Calculated properties

1. Au2S [P4/nmm]: r²SCAN+rVV10 bulk modulus 36 GPa [observed: Au2S (cubic cuprite-type, Pn-3m): bulk modulus = 16.4 GPa (powder, 300 K, diamond-anvil cell synchrotron XRD)]